First-principles data

## NdScTe₃ (#63), Hᵢ
r²SCAN results
remark: 4f moments left out
binding energy of one added H atom: -1.15 eV
volume that one added H atom takes up: 2.4 Å³
change of the cell's net moment with one H atom added: 0.00 μB

## germanium in silicon (001) strained by +3.5% and exposed to chlorine at Δμ = −0.6 eV
r²SCAN results
surface energy: 0.984 J/m²
distance to a phase boundary: 0.40 eV
segregation energy: -0.0371 eV

## Y₃Ni (#63), spin polarization neglected
r²SCAN results
calculated band gap: 0.00 eV
experiment: Y3Ni (Pnma): band gap 0 eV (metallic, no gap)

## Pr3Cu4Ge4 (Immm)
r²SCAN results
formation energy: -0.64 eV/atom

## thorium ditelluride (ThTe₂) (#71), spin polarization neglected
r2SCAN+rVV10 results
calculated band gap: 0.00 eV

## Ca2BiVO6 (Cmc21)
HSE06 results
calculated band gap: 4.21 eV

## KLiO (#129)
optB86b-vdW results
net magnetic moment: 0.00 μB/atom

## H|Si5|NC at +1.5% strain with 12×10¹² electrons per cm²
VASP (PBE, rigid bands) results
Stark shift of the gap: -94 meV
gate voltage: 1.69 V
capacitance-equivalent thickness: 1.84 nm

## chalcopyrite copper thiogallate (#122), (1 0 2)-oriented surface
r²SCAN results
surface energy: 0.61 J/m2

## Cu at the Al site of silica chabazite containing 3 Ge
Our DFT code (rVV10) results
binding of N2: 60.3 kJ/mol
binding of CO2: 41.6 kJ/mol
density: 1.85 g/cm³
largest sphere that passes: 3.1 Å

## defect chalcopyrite HgAl₂Se₄, (1 1 4)-oriented surface
r2SCAN+rVV10 results
surface energy: 0.67 J/m2

## L12 LuGa₃
GGA-PBE results
calculated band gap: 0.00 eV
experiment: band gap 0 eV (a metal, no gap)